Crystal & Space group & System & Method & Remark & Result & experimental value \\
\hline
SnGe2Si3N8 & C2 & -1% biaxial strain in the (001) plane & GGA-PBEsol & - & electron effective mass m* 0.32 m_0 & - \\
Ge7Si5 & Cm & -2.4% biaxial strain in the (001) plane & Tersoff (force field) & - & cell volume per atom 20.8 Å³/atom & - \\
WGeSi & Cmmm & +2.4% (001) biaxial strain & GGA-PBE & - & a 4.766 Å; b-axis length 8.269 Å; cell length c 4.611 Å; crystal density 10.40 g/cm³; ⟨dNN⟩ 2.664 Å; smallest first-neighbour distance of silicon 2.639 Å & - \\
Al2FeLaO6 & P4/mmm & - & GGA-PBE & doubtful & density of states within about 0.2 eV of the Fermi energy 0.153 states/eV per atom; spin polarization near the Fermi level -82.80 % & - \\
Pt3S3Te2Se & - & nanosheet, +1% in-plane biaxial strain & r²SCAN+rVV10 & doubtful & electron affinity 3.96 eV & - \\
copper monoxide & P63/mmc & P = 2.5 GPa & GGA-PBEsol & - & cell volume per atom 11.7 Å³/atom & CuO (C2/c) at ambient pressure: volume 10.13 Å³/atom (diffraction) \\
barium metatitanate & Pm-3m & constrained to the SrTiO3 lattice & GW (G0W0 from LDA) & - & calculated smallest direct gap 3.400 eV & unstrained BaTiO3 (Pm-3m): band gap 3.41 eV (thermal gap from high-temperature equilibrium conductivity (above 600 C), conductivity minimum vs PO2) \\
CoMnEuAs2 & I-4m2 & +2.4% [110] uniaxial strain, lateral dimensions fixed & GGA-PBEsol & - & ⟨dNN⟩ 2.474 Å; smallest first-neighbour distance of europium 3.139 Å; longest Eu bond length in the first coordination shell 3.299 Å & - \\
ZnCdSeTe & Pmm2 & -2.4% (100) biaxial strain & B3LYP & - & calculated smallest direct gap 1.801 eV & - \\
AlBNAs & P-6m2 & P = 3 GPa & PBE+D3(BJ) & - & min. optical phonon freq. at Γ (imag. as negative) -120.0 1/cm & - \\
ordered Mg0.5Zn0.5O & P3m1 & - & GGA-PBEsol & - & cell volume per atom 11.8 Å³/atom & - \\
Ti5B2Si & I4/mcm & - & DFT-LDA & - & density of states within about 0.4 eV of the Fermi energy 1.279 states/eV per atom & - \\
HgCdSeTe & R3m & +1% (0001) biaxial strain & GGA-PBE & without LO-TO splitting & maximum zone-center phonon frequency (no LO-TO splitting) 147 1/cm & - \\
ordered Zr0.5Ti0.5N & P-6m2 & - & GGA-PBEsol & - & density of states within about 0.2 eV of the Fermi energy 0.272 states/eV per atom & - \\
VMnNP & Cc & -0.8% (001) biaxial strain & DFT-LDA & - & energy relative to the unstrained structure 1.123 meV atom⁻¹; average in-plane stress (tensile positive) -2.057 GPa & - \\
LaNaAsI & P4/mmm & - & PBE+D3 & - & calculated band gap 0.00 eV & - \\
ordered HfS0.5Se1.5 & P-3m1 & P-3m1 ordered phase, 12% dissimilar pairs & PET-MAD-S 1.6+D3(BJ) (machine-learned potential) & - & formation enthalpy -1.63 eV per atom & - \\
2H-germanium carbide & - & - & PET-OMat-S (machine-learned potential) & - & formation enthalpy 0.37 eV per atom & - \\
ordered Hf0.25Zr0.75O2 & C2/c & - & MACE-MPA-0 (machine-learned potential) & - & maximum phonon frequency at Γ (simulation cell) 682.6 1/cm; energy relative to the ordered P-4m2 structure -0.693 meV atom⁻¹ & - \\
Sn2Ge2Se5S3 & - & nanosheet, -2.4% in-plane biaxial strain & GGA-PBE & doubtful & IP 5.58 eV & - \\
NbTaLi2O6 & C2 & - & GGA-PBE & - & calculated smallest direct gap 3.913 eV & - \\
ScAlN2 & P4/mmm & +1% biaxial strain in the (110) plane & GGA-PBE & - & relative change in the (110) interplanar spacing -0.638 % & - \\
ZrCu & Cmcm & ε_[001] = +3%, uniaxial & MS2 & - & density of states within about 0.2 eV of the Fermi energy 0.960 states/eV per atom; mean Fermi speed 2.362 10⁵ m/s & - \\
VNa2KO3 & Pnma & - & PBE+U & - & magnetic moment 0.00 μ_B/atom & - \\